First-principles data

Crystal	Space group	System	Functional	Remark	Result	expt.
alpha-zirconium	No. 194	-	revTPSS	-	orientation-averaged shear modulus G 35.9 GPa; E<sub>iso</sub> 96.1 GPa; isotropic Poisson ratio ν 0.339; stiffness matrix element C11 151 GPa; stiffness matrix element C12 69.4 GPa; stiffness matrix element C13 69.2 GPa	shear modulus = 33 GPa (hexagonal), Young's modulus = 96 GPa (hcp), Poisson's ratio = 0.323 (298 K, ultrasonic sound velocities), C11 = 143 GPa (hexagonal, single crystal, 298 K), C12 = 72.5 GPa (hexagonal, single crystal, 298 K), C13 = 67 GPa (single crystal)
FeAl2O4	Fd-3m	-	vdW-DF2	in its own antiferromagnetic order	net magnetic moment μ 0.00 μB/atom	-
Ni<sub>2</sub>ZrAl	No. 225	-	MS2	-	cell volume per atom 14.0 A^3/atom	-
CaGa<sub>2</sub>O<sub>4</sub> (monocalcium gallate)	No. 33	-	BLYP	-	ε(0) 11.8	CaGa2O4 (phase not stated): static permittivity = 10.6 (ceramic, microwave frequency, sintered at 1275 C)
9R-BaRuO3	R-3m	-	r²SCAN+rVV10	-	cell volume per atom 13.6 A^3/atom	volume = 13.78 Å³/atom (diffraction)
CdCl<sub>2</sub> (cadmium dichloride)	No. 166	-	r²SCANh	-	cell length a 3.860 Å; lattice parameter c 18.366 Å	a = 3.854, c = 17.46 Å (hexagonal)
NaYbP<sub>2</sub>S<sub>6</sub>	No. 2	-	PBEsol	-	net magnetic moment μ 0.09 μB/atom	-
CsSmCdSe<sub>3</sub>	No. 63	at the r2SCAN+rVV10 geometry	PBEsol with ACBN0's U's	4f levels left out	computed energy band gap 3.00 eV	band gap = 2.47 eV (single crystal, (010) face)
palladosilicide (dipalladium silicide)	-	-	AM05	-	cell length a 6.433 Å; lattice parameter c 3.467 Å	a = 6.49, c = 3.43 Å (C22)
α-chromium sesquioxide	-	at the r2SCAN+U geometry	r²SCAN+U with independent particles and HSE06's gap, at 589 nm	-	refractive index (RI) 2.33; birefringence 0.0364	refractive index = 2.551 (at 589 nm, 298 K)
RbBi<sub>2</sub>	No. 227	-	AM05	-	cell length a 9.532 Å	a = 9.601 Å (C15 Cu2Mg type)
KCN	Pmmn	-	r²SCAN0	-	cell volume per atom 22.5 A^3/atom	-
V<sub>2</sub>GeC	No. 194	-	vdW-DF-cx	without LO-TO splitting	ω<sub>max</sub>(Γ) 690 1/cm	-
GdVO4	I41/amd	-	PBE0	-	cell length a 7.220 Å; lattice parameter c 6.325 Å	a = 7.211, c = 6.35 Å (zircon type, X-ray diffraction)
K<sub>2</sub>O<sub>2</sub> (dipotassium peroxide)	No. 64	-	r²SCAN0	-	cell volume per atom 18.5 A^3/atom	volume = 19.10 Å³/atom (diffraction)
CsSmGeSe4	P212121	on the r2SCAN+rVV10 structure	mTASK	4f levels left out	computed energy band gap 2.87 eV	band gap = 2.2 eV (orthorhombic)
B2 ScCu	-	-	r²SCAN	-	formation energy -0.28 eV/atom	-
wurtzite CdS	P63mc	-	HSE06+D3	-	top Γ-point phonon frequency ν<sub>max</sub> with the long-range dipole-dipole (LO-TO) correction 312 1/cm	zone-centre LO phonon = 305 cm⁻¹
sanmartinite (zinc tungsten oxide)	-	-	RPBE	it relaxed far from the starting structure; without LO-TO splitting	ω<sub>max</sub>(Γ) 868 1/cm	highest zone-centre phonon = 906.9 cm⁻¹ (Raman scattering)
K2Zn(CN)4	Fd-3m	-	HSE06	-	cell length a 12.637 Å	a = 12.57 Å (H1_1 (spinel type), diffraction)
Fe2CoGa	F-43m	-	rVV10	-	formation energy -0.11 eV/atom	-
t-sodium tetrathiophosphate	-	-	HSE06+D3	-	cell length a 6.761 Å; lattice parameter c 6.899 Å	a = 6.956, c = 7.088 Å (tetragonal, powder XRD)
zinc-blende indium monoarsenide	-	-	rev-vdW-DF2	-	stiffness matrix element C33 72.3 GPa; stiffness matrix element C44 33.5 GPa; stiffness matrix element C66 33.5 GPa	C44 = 39.6 GPa
Pb<sub>3</sub>BiV<sub>3</sub>O<sub>12</sub>	No. 9	-	PBEsol	-	formation energy -1.97 eV/atom	-
Tm<sub>2</sub>CdS<sub>4</sub> thiospinel	-	r2SCAN-optimized structure	DD-r²SCANH	4f levels left out	computed direct band gap 2.69 eV	optical gap = 2.4 eV (spinel, approximate, optical absorption)
MgS	F-43m	-	RPBE	-	cell length a 5.756 Å	a = 5.62 Å (zincblende)
SbSeI	Pnma	-	HSEsol	-	cell length a 8.730 Å; b 4.102 Å; lattice parameter c 10.479 Å	a = 8.708, b = 4.131, c = 10.422 Å (on the paper's own axes)
LuCd4O(BO3)3	Cm	-	PBEsol	-	formation energy -2.05 eV/atom	-
cubic BaTiO3	Pm-3m	-	PBE0	-	computed energy band gap 4.00 eV	band gap = 3.41 eV (thermal gap from high-temperature equilibrium conductivity (above 600 C), conductivity minimum vs PO2)
hcp thulium	-	-	AM05	4f moments left out	spin contribution to the Tm magnetic moment 0.00 Bohr magnetons	ordered moment = 7 μB (hexagonal, for Tm, neutron diffraction)
cubic CaZrO3	Pm-3m	-	MACE-MPA-0 (a learned potential that was trained on PBE), at its own relaxed structure and not DFT's	-	formation energy -3.01 eV/atom	CaZrO3 (perovskite, Pnma): formation enthalpy = -1766.9 kJ/mol (298.15 K)
2-manganese tetraphosphide	-	-	optB88-vdW	-	cell length a 5.142 Å; b 5.862 Å; lattice parameter c 5.892 Å; lattice angle α 107.23 degrees; β 115.90 degrees; unit cell angle ∠(a, b) 93.81 degrees	a = 5.861, b = 5.104, c = 5.836 Å (diffraction, on the paper's own axes)